Computed values

monoclinic GeSeSnTe in Pm, monoclinic, 2D form, 2 monolayers
functional: rev-vdW-DF2
remark: doubtful
cleaving energy: 0.52 J/m^2

(110)-oriented cubic HfNiSi surface in F-43m, cubic, 4.0 Å slab
functional: PBEsol
γ_surf: 2.40 J/m^2

tetragonal IrO2 in P42/mnm, tetragonal
functional: r2SCAN
lattice parameter a: 4.508 Å
c lattice constant: 3.177 Å
expt.: a = 4.49, c = 3.14 Å (rutile)

GaAlP2 in P3m1, (11-20) surface, 7.6 Å film
functional: HSE06+D3(BJ)
E_vac − E_CBM: 3.64 eV

tetragonal Li2O5SiTi in P4/nmm, tetragonal
functional: B3LYP
calculated largest eigenvalue gap in the neighborhood of the Fermi level: 5.481 eV
calculated E_gap (HOMO-LUMO): 5.481 eV

(11-20)-oriented trigonal AlGaNP surface in P3m1, trigonal, 7.0 Å slab
functional: PET-OMat-S (machine-learned potential)
γ_surf: 0.44 J/m^2

CdZnSSe in P3m1, (11-20) surface, 4.0 Å film
functional: PBEsol
E_vac − E_CBM: 3.56 eV

monoclinic CoHfNiSi2 in C2/m, monoclinic, Co_{Hf}^{0} center, 30 atoms per supercell
functional: r2SCAN
mean outward relaxation of the nearest neighbours around the defect: 0.002 Å
maximum atomic displacement in the host lattice: 0.055 Å

tetragonal Cr2MnS4 in I41/amd, tetragonal, Bi_{Mn} center, substituted fraction x = 1/4
functional: PBEsol
lattice parameter a: 7.092 Å
c lattice constant: 9.971 Å
average bond length at the dopant site (4 nearest neighbors): 2.595 Å
ΔV/V (per-atom volumes): 4.735 %

Pb4GeSeTe4 in R3m, (11-20) surface, 8.8 Å film
functional: MS2
remark: doubtful: it includes the strain energy of another functional's geometry
γ_surf: 0.29 J/m^2

trigonal Pt3Se4Te2 in P3m1, trigonal, 2D form, 2 monolayers
functional: LDA
remark: doubtful
N(E) within ~0.2 eV of E_F: 0.287 states/eV per atom

orthorhombic HfN3TiZr in Imm2, orthorhombic
functional: PBEsol
N(E) within ~0.4 eV of E_F: 0.392 states/eV per atom

B2CSe in R3m, sheet, 2 layers
functional: rev-vdW-DF2
directional harmonic mean hole mass ⟨1/m_h*⟩⁻¹: 0.256 mₑ

HfZrCl8 in P2
functional: rev-vdW-DF2
remark: doubtful
directional harmonic mean hole mass ⟨1/m_h*⟩⁻¹: 1.918 mₑ

tetragonal CN2Nb4 in I-4m2, tetragonal, O_{N} center (site 2 of 2), substituted fraction x = 1/10
functional: r2SCAN
N(E) within ~0.4 eV of E_F: 0.427 states/eV per atom

15R-ZnS in R3m, (11-20) surface, 5.8 Å film
functional: PBE
γ_surf: 0.43 J/m^2

rhombohedral In2SSe in R3m, rhombohedral, 2D form, 1L
functional: MACE-MPA-0+D3(BJ) (machine-learned potential)
cleaving energy: 0.25 J/m^2

monoclinic LuO7ScSi2 in C2, monoclinic, Va_{O}^{0} center (site 3 of 4), 33 atoms per supercell
functional: HSE06+D3(BJ)
calculated largest eigenvalue gap in the neighborhood of the Fermi level: 5.382 eV
calculated E_gap (HOMO-LUMO): 5.382 eV

(10-10)-oriented wurtzite CdTe surface in P63mc, hexagonal, 16.2 Å slab
functional: PBE
γ_surf: 0.18 J/m^2

S3Sb4Te3, Bi_{Te} center (site 1 of 3) in a sheet, substituted fraction x = 1/6
functional: PBEsol
calculated largest eigenvalue gap in the neighborhood of the Fermi level: 0.377 eV
calculated E_gap (HOMO-LUMO): 0.000 eV

BrCrO, 2D form
functional: PBEsol
E_vac − E_CBM: 4.64 eV

trigonal GeSi2 in P3m1, trigonal, P_{Si} center (next to 4 Si), substituted fraction x = 1/16
functional: MS2
remark: doubtful: the moment doesn't fit the electron count, so bands are partly filled on this k-mesh
total spin moment m_s of the cell: 0.556 Bohr magnetons
highest spin magnetic moment among all atomic sites: 0.031 Bohr magnetons

(110)-oriented cubic CaH2 surface in Fm-3m, cubic, 17.1 Å slab
functional: r2SCAN
VBM depth below vacuum: 2.95 eV

MgCu4Sn in F-43m
functional: PBEsol
lattice parameter a: 6.970 Å
expt.: a = 7.042 Å

rhombohedral N8Si3Zr3 in R3, rhombohedral, B_{Si} center, substituted fraction x = 1/6
functional: HSE06@PBE
calculated largest eigenvalue gap in the neighborhood of the Fermi level: 2.250 eV
calculated E_gap (HOMO-LUMO): 0.979 eV
total spin moment m_s of the cell: 1 Bohr magnetons
highest spin magnetic moment among all atomic sites: 0.199 Bohr magnetons

trigonal S2SeTeW2 in P3m1, trigonal, Se_{Te}^{0} center, 24 atoms per supercell, pure elements as reference
functional: optB88-vdW
remark: doubtful: it includes the strain energy of another functional's geometry
E_form: -1.28 eV

cubic CdIn4O8Zn in F-43m, cubic, Va_{In}^{0} center, 28 atoms per supercell, pure elements as reference
functional: MACE-MPA-0+D3(BJ) (machine-learned potential)
E_form: 8.19 eV

tetragonal Co6NbTi in P4/mmm, tetragonal, Ta_{Nb} center, substituted fraction x = 1/4
functional: r2SCAN
N(E) within ~0.4 eV of E_F: 1.019 states/eV per atom

rhombohedral CdGeO6SiZn in R3, rhombohedral
functional: SevenNet-0+D3(BJ) (machine-learned potential)
θ_D^el: 447.4 K

hexagonal MoS4Ti in P-6m2, hexagonal, As_{S} center (next to 3 Ti), substituted fraction x = 1/16
functional: LDA
N(E) within ~0.4 eV of E_F: 0.333 states/eV per atom

Ba2SrHfTi2O9 in P3m1
functional: PBE
average electron effective mass: 0.70 mₑ

ZnSnCTe in R3m, (11-20) surface, 5.7 Å film
functional: PET-MAD-S 1.6 (machine-learned potential)
γ_surf: 0.40 J/m^2